Calculations on orthorhombic Sr3Fe2O5 (No. 71) with v2-sregTM yield a density of states N(E) averaged over approximately E_F ± 0.2 eV of 0.270 states/eV per atom, a degree of spin polarisation around E_F of -68.98 % and a maximum local spin moment of 3.199 Bohr magnetons. In the lab, it shows an ordered moment of 2.76 μB (for Fe, 1.4 K, neutron powder diffraction).
With HISS, we obtain for Ba2Sc2P2C (I4/mmm) (on the lattice of Ba2Sc2P2O) a density of states N(E) averaged over approximately E_F ± 0.2 eV of 0.168 states/eV per atom.
With DFT (r2SCAN), we obtain for cubic NbAgNi4 (No. 216) a density of states N(E) averaged over approximately E_F ± 0.2 eV of 0.643 states/eV per atom, a modulus of rigidity (Hill average) of 99.39 GPa, an aggregate Young's modulus Y (VRH) of 258.4 GPa, an elastic tensor component C11 of 325.1 GPa, an elastic tensor component C12 of 160.1 GPa and an elastic tensor component C44 of 112.6 GPa.
With hybrid DFT (HSE06), we obtain for tetragonal Ga2SbSe4 (No. 87) a density of states N(E) averaged over approximately E_F ± 0.2 eV of 0.630 states/eV per atom, a modulus of rigidity (Hill average) of 12.09 GPa, an aggregate Young's modulus Y (VRH) of 29.18 GPa, an elastic tensor component C11 of 38.28 GPa, an elastic tensor component C12 of -4.95 GPa and an elastic tensor component C13 of 4.77 GPa.